| Crystal | Space group | System | Method | Result | lab value |
|---|---|---|---|---|---|
| orthorhombic As4 In6 P1 Sb1 | Pmm2 | - | PET-OMAD-S (machine-learned potential) | formation energy from the elements -0.17 eV per atom | - |
| monoclinic ordered Hf0.5Ti1.5RuPtSb2 | C2 | - | PBEsol | bulk elastic modulus 157 GPa | - |
| monoclinic ordered CaIn1.5Ga0.5Te4 | Pm | +2.4% biaxial strain in the (010) plane | WC | calculated band gap 0.79 eV | - |
| geikielite (MgTiO3) | - | -1.5% uniaxial strain along [0001] | PET-MAD-S 1.6 (machine-learned potential) | average volume per atom 10.1 Å3/atom | unstrained MgTiO3 (R-3): volume 10.26 Å³/atom (diffraction) |